First-principles data

SrRa₂Se₃ (Immm) by HSE12 => calculated band-gap energy 3.26 eV
PbCsCl₃ (I4/mcm) by HSE06 => calculated band-gap energy 3.09 eV
PbAg₂O₂ (C2/c), ε_biax = +2.4% in the (010) plane, all other strains zero by HSE06 => calculated band-gap energy 2.48 eV
Cu₄Ca₂Te₃Se (Cm) by HISS => calculated band-gap energy 2.02 eV
Al₅PtZn (P4/mmm) by HISS => calculated band-gap energy 0.00 eV
In₂Ge₂Ga₂Te₃Se₃ (Amm2) by PBEsol => calculated band-gap energy 0.00 eV
AlGaSe₃ (Cc) by HSE06 => calculated band-gap energy 2.33 eV
PtZrS₃Te (P3m1), (0001) plane strained biaxially by -0.5% by HSEsol+SOC => calculated band-gap energy 0.45 eV
Lu2CuAl3 (Cm) by HSE12s => calculated band-gap energy 0.00 eV
Co₅AlTa₂ (C222), +1.2% axial strain in the [100] direction by PBEsol => calculated band-gap energy 0.00 eV
Mo₂WTaN₄ (P-3m1), at 6 GPa by PBEsol => calculated band-gap energy 0.00 eV
MnC₂N₂SeS (Cm) by evGW@r²SCAN (remark: not the ground state) => calculated band-gap energy 5.06 eV
Ni₂Y₂Mg (Immm), at 1.5 GPa by rMS-RPBEl => calculated band-gap energy 0.00 eV
Fe2GaV (Fm-3m) by HSE06 => calculated band-gap energy 1.05 eV
Zr₂Se (P-3m1), using the Zr₂S cell parameters by HSE06 => calculated band-gap energy 0.00 eV
CaTeO₄ (P2/c) by DD-PBE0+SOC => calculated band-gap energy 4.93 eV
InNi₃ (Pm-3m), [001] axis strained by +2.4%, remaining dimensions unchanged by WC => calculated band-gap energy 0.00 eV [experimental value: unstrained InNi3 (P63/mmc): band gap 0 eV (a metal, no gap)]
V2TeSe3 (P-3m1) by HSE06+D3(BJ) => calculated band-gap energy 0.00 eV
Pt₂CaGe₂ (I4/mmm) by HSE06 => calculated band-gap energy 0.00 eV
LaZnSi (I-4m2) by r²SCAN+D4 => calculated band-gap energy 0.00 eV
ZrSi₅N₈ (R-3m) by HSE06 => calculated band-gap energy 2.93 eV
AgLi₃Cl₄ (R3m), (0001) plane strained biaxially by +1% by HSE06 => calculated band-gap energy 4.22 eV
Pb₂GeO₄ (P1) by DSH+SOC => calculated band-gap energy 3.03 eV
AgGaCl3Br (P1), +2% uniaxial strain along [100] by HISS => calculated band-gap energy 5.38 eV